DFT results

1. ε-Fe3N: HSE06 net magnetic moment μ 2.26 μB/atom [expt.: saturation moment per atom 1.5 μB (spontaneous magnetisation)]
2. orthorhombic HfTaSi [Ima2, no. 46]: HSE06 (remark: doubtful: it includes the strain energy of another functional's geometry) ΔH_f -0.72 eV/atom
3. Sc2TaNbN4 [R3m], 1 + 1 superlattice: PET-MAD-S 1.6 (machine-learned potential) volume 10.9 A^3/atom
4. orthorhombic Mg4La6GaSn [Cmmm, no. 65], periodic 2/2 multilayer: PBEsol ρ_calc 5.353 g/cm3, avg. NN distance r_NN 3.286 Å, lattice parameter along the a axis 5.439 Å, b-axis length 16.41 Å, length of lattice vector c 15.56 Å, mean Sn–neighbor distance (12 nearest neighbors) 3.543 Å